Calculated properties

At the HSE06+D3 level, orthorhombic boron trioxide (space group P212121) shows a magnetic moment per atom of 0.00 μB/atom. According to r2SCAN, Li2PtH4 (space group I4/mmm) has a theoretical minimum direct band gap of 2.72 eV. According to r2SCAN, SiC (space group P42/mnm) has a modulus of rigidity of 160 GPa and a Young's modulus of 384 GPa. As measured, SiC (phase not stated) has a shear modulus of 168 GPa (298 K). As measured, SiC (α (6H), P63mc) has a Young's modulus of 450 GPa. At the r2SCAN+U level, triclinic Cs5NiO2(O2)2 (space group P1) shows an average volume per atom of 24.9 Å3/atom. According to r2SCAN, SrSc4O6 (space group Cmcm) has a theoretical electronic band gap of 0.00 eV. At the r2SCAN level, tetragonal BaAu2O4 (space group I41/a) shows a formation energy per atom of -1.21 eV atom⁻¹. At the r2SCANh level, tetragonal ZnSiSb2 (space group I-42d) shows an average volume per atom of 27.3 Å3/atom. According to r2SCAN+rVV10, scheelite zirconium germanate has a magnetic moment per atom of 0.00 μB/atom. At the rev-vdW-DF2 level, 3R-TaS2 (space group R3m) shows a formation energy per atom of -1.13 eV atom⁻¹. Experimentally, TaS2 (P63/mmc) has a formation enthalpy of -354 kJ/mol, or -1.223 eV/atom (powder, Kubaschewski's thermochemical tables). At the r2SCANh level, monoclinic La(N3)F2 (space group P21/m) shows a formation energy per atom of -2.04 eV atom⁻¹. At the r2SCAN level, orthorhombic ordered GeSe0.5S0.5 (space group Pmc21) shows a K_0 of 23 GPa. At the rev-vdW-DF2 level, trigonal TlBa2BiAsF5 (space group P3m1) shows a D_calc of 5.96 g cm⁻³ and a formation energy with respect to competing phases of 81 meV/atom. According to HSE06, monoclinic Ti2PoO6 (space group C2/c) has a magnetic moment per atom of 0.00 μB/atom. According to r2SCAN+rVV10, monoclinic ordered Ag3Sn1.5Ge1.5Si2P6 (100) (space group Cm) (remark: may be polar) has a surface energy of 1.04 J m-2. At the TASK level, α-arsenic selenide shows a theoretical TASK lowest direct band gap minus fundamental band gap of 0.28 eV. At the r2SCAN level, InAlSe3S2 (space group Cc) shows a magnetic moment per atom of 0.00 μB/atom. According to r2SCAN, tetragonal ordered Hf0.5Zr0.5RuTe (112) (space group P-4m2) has an ionisation energy of 3.84 eV. According to QSGW with the vertex, 2H-molybdenum diselenide (space group P63/mmc) has an E_g (QSGW with vertex corrections) of 1.32 eV and a minimum direct band gap from QSGW with vertex corrections of 1.65 eV. Experimentally, it has a band gap of 1.09 eV (indirect, bulk) and a smallest direct gap of 1.42 eV (bulk). According to r2SCAN, hexagonal K3Sb7O9S3 (space group P63) has a D_calc of 3.94 g cm⁻³, a formation energy with respect to competing phases of 3 meV/atom and an atomisation energy per atom of 3.83 eV atom⁻¹. According to PBEsol, MnIrSi3 (space group Pbcn) has an average volume per atom of 13.0 Å3/atom. At the r2SCAN+rVV10 level, Ag2CuTaS4 (space group Pmn21) shows an average volume per atom of 21.2 Å3/atom. At the HSE06 level, rhombohedral Ag2CrIO6 (space group R3) shows a strongest IR-active phonon frequency from the HSE06 hybrid functional of 461 1/cm, a HSE06 integrated intensity of the strongest infrared band of 1786 km/mol per formula unit, a summed intensity of all IR-active modes per unit volume with the HSE06 hybrid functional of 41.87 km/mol per Å³, a HSE06 IR intensity ratio I_max/ΣI of 32 % and a HSE06 maximum zone-center phonon frequency without the non-analytical term correction of 687 1/cm. At the r2SCAN level, orthorhombic ZnGaO(PO4) (space group Pnnm) shows a formation energy per atom of -2.10 eV atom⁻¹. According to r2SCAN, orthorhombic aluminum antimonate (space group Cmmm) (temperature: 300) has a max. principal κ_L (300 K, BTE, r2SCAN) of 58.41 W m⁻¹ K⁻¹, an isotropic average of the lattice thermal conductivity tensor at 300 K without isotopic disorder (phonon Boltzmann equation, r2SCAN meta-GGA) of 44.40 W m⁻¹ K⁻¹, a 4-phonon to total scattering rate ratio for heat-carrying modes (phonon BTE, r2SCAN, 300 K) of 2.5 %, a phonon mean-free-path at a normalised accumulated thermal conductivity of 0.5 at 300 K (Peierls–Boltzmann equation, r²SCAN) of 72.6 nm, a r2SCAN-BTE κ_l ∥ a at 300 K of 27.70 W m⁻¹ K⁻¹ and a phonon thermal conductivity along b at 300 K from r²SCAN Boltzmann transport calculations of 45.67 W m⁻¹ K⁻¹.